{"compound": "In2ZnPdIr2TiHf2", "space_group": "Amm2", "method": "r²SCAN", "mean atomic volume [Å3/atom]": 17.5}
{"compound": "Al6RhRuNb4", "space_group": "P-3m1", "method": "SCAN", "mean atomic volume [Å3/atom]": 15.3}
{"compound": "RhZr8", "space_group": "I4/mmm", "method": "GGA-PBEsol", "mean atomic volume [Å3/atom]": 20.8}
{"compound": "fcc RuH", "method": "GGA-PBEsol", "mean atomic volume [Å3/atom]": 7.7}
{"compound": "LiNbO3-type TaLiO3", "measured": "volume = 10.56 Å³/atom (diffraction)", "method": "GGA-PBEsol", "mean atomic volume [Å3/atom]": 10.5}
{"compound": "Mn6ZrGe6", "space_group": "P6/mmm", "measured": "volume = 14.27 Å³/atom (diffraction)", "method": "GGA-PBEsol", "mean atomic volume [Å3/atom]": 13.6}
{"compound": "In8Au4Ti3Zr", "space_group": "I4/mmm", "method": "SOGGA", "mean atomic volume [Å3/atom]": 18.8}
{"compound": "Hf2S3", "space_group": "C2/m", "method": "MACE-MPA-0 (machine-learned potential)", "mean atomic volume [Å3/atom]": 19.4}
{"compound": "Ni3PdCo4", "space_group": "C2/m", "method": "GGA-PBEsol", "mean atomic volume [Å3/atom]": 11.0}
{"compound": "Ta2Pd18In3Ga", "space_group": "I4/mmm", "method": "MACE-MPA-0 (machine-learned potential)", "mean atomic volume [Å3/atom]": 16.0}
{"compound": "Pt2Ni3Co3Fe6", "space_group": "Amm2", "method": "EAM (force field)", "mean atomic volume [Å3/atom]": 11.5}
{"compound": "Nb3VMo2Si2", "space_group": "Pmm2", "method": "r²SCAN", "mean atomic volume [Å3/atom]": 15.2}
{"compound": "W3Mo3Pt2", "space_group": "P-4m2", "method": "PET-OMAD-S (machine-learned potential)", "mean atomic volume [Å3/atom]": 15.2}
{"compound": "InGaAsSb", "space_group": "Cm", "method": "GGA-PBEsol", "mean atomic volume [Å3/atom]": 28.4}
{"compound": "TaHfVC3", "space_group": "I4mm", "method": "r²SCAN", "mean atomic volume [Å3/atom]": 10.9}
{"compound": "Ti2ZrHfC2N2", "space_group": "C2/m", "method": "PET-OMat-S (machine-learned potential)", "mean atomic volume [Å3/atom]": 11.2}